Calculated properties

As measured, AlAs (F-43m) has a static permittivity of 10.1 (zincblende, 300 K). We ran GGA-PBEsol on AlAs and found that its static dielectric constant is 11.6.
In the lab, Ge3N4 (amorphous) shows a static permittivity of 8 (CVD film). We ran GGA-PBEsol on beta-Ge3N4 in P63/m (started as P63) and found that its static dielectric constant is 10.2.
We ran GGA-PBEsol on delafossite CuRhO2 in R-3m (+0.75% shear strain between [0001] and [1-100]) (remark: doubtful) and found that its static dielectric constant is 13.4.
We ran r2SCAN+D3(BJ) on tetragonal InGa$_2$P$_3$ in I$\bar{4}$m2 and found that its static dielectric constant is 11.8.
We ran GGA-PBEsol on monoclinic ordered Mg$_{0.5}$Zn$_{0.5}$O in Pm and found that its static dielectric constant is 7.6.
In the lab, unstrained GaN (hexagonal, P63mc) shows a static permittivity of 9 (298 K). When GaN (+4.5% biaxial strain in the (0001) plane, other dimensions held) is calculated with GGA-PBE (remark: doubtful), the static dielectric constant is 13.1.
Experiment gives CeO2 (Fm-3m) a static permittivity of 23 (microwave dielectric resonator). When ceria (CeO2) in Fm-3m is calculated with GGA-PBEsol, the static dielectric constant is 28.2.
When LiInO2 in I41/amd (+2.4% biaxial strain in the (001) plane) is calculated with GGA-PBEsol, the static dielectric constant is 25.6.
As measured, SrTiO3 (Pm-3m) at ambient pressure has a static permittivity of 310 (293 K). When cubic SrTiO$_3$ (at 20 GPa) is calculated with GGA-PBEsol, the static dielectric constant is 102.2.
When tetragonal ordered Hf$_{0.5}$Zr$_{0.5}$SiO$_4$ in P$\bar{4}$m2 is calculated with GGA-PBEsol, the static dielectric constant is 16.6.
We ran GGA-PBEsol on trigonal Al$_3$P$_2$As in P3m1 and found that its static dielectric constant is 10.9.
We ran PBE+D3(BJ) on orthorhombic InOBr in Pmmn (+3% uniaxial strain along [010]) and found that its static dielectric constant is 8.3.
In experiments on unstrained HfS2 (CdI2 type, P-3m1), the static permittivity is 20.5 (in the basal plane, 298 K, infrared reflectance). We ran PBE+D3(BJ) on 1T-HfS$_2$ (+2.4% biaxial strain in the (0001) plane, other dimensions held) and found that its static dielectric constant is 30.9.
When KTaO3 (Pm-3m) is measured, the static permittivity is 242 (cubic perovskite, 298 K). We ran GGA-PBEsol on KTaO3 in Pm-3m (remark: doubtful) and found that its static dielectric constant is 265.2.
When hexagonal ordered W$_{0.5}$Mo$_{0.5}$SSe in P$\bar{6}$m2 (+1% biaxial strain in the (0001) plane) is calculated with PBE+D3(BJ) (remark: doubtful), the static dielectric constant is 13.4.
When SnSiO4 in Cmmm (+1% uniaxial strain along [001], other dimensions held) is calculated with GGA-PBE, the static dielectric constant is 14.8.